DFT results

Calculations on Zr4MnAs [P4/mcc] with DFT (PBE) yield a formation energy per atom of -0.4 eV atom⁻¹.

Calculations on ordered In0.25Ga0.25Al0.5N [P3m1] with r2SCAN meta-GGA yield a calculated minimum vertical band gap of 1.543 eV.

Calculations on Li2VSe2 [Fmm2] (biaxial ε∥ = +2%, (001) plane) with PET-OMat-S (machine-learned potential) yield a volume per atom of 21 Å^3/atom.

Calculations on Ag2SnCl6 [P4/mnc] with DFT (PBE) yield a CBM effective mass of 0.45 mₑ.

Calculations on SrTiNi2Bi2 [R3m] (biaxial ε∥ = -1.6%, (0001) plane) with DFT (PBEsol) yield a unit-cell edge length a of 4.301 Å, a lattice constant c of 24.37 Å, a crystallographic density Dx of 8.560 g/cm³, a mean nearest-neighbor separation of 2.576 Å, a shortest bond length from Ti to its first coordination sphere of 2.320 Å and a longest Ti–neighbour distance in the first coordination sphere of 2.320 Å.

With DFT (PBEsol), we obtain for LuAuSn [P6_3mc] (pressurized to 3 GPa) a volume per atom of 21 Å^3/atom. When LuAuSn (F-43m) at ambient pressure is measured, the volume is 23.58 Å³/atom (diffraction).

With DFT-LDA, we obtain for LaAlH6 [R-3m] (remark: without LO-TO splitting) a maximum zone-center phonon frequency (no LO-TO splitting) of 1635 cm-1.

Calculations on Sr2RhO2S2 [I4/mmm] with DFT (PBEsol) yield a formation energy per atom of -1.6 eV atom⁻¹.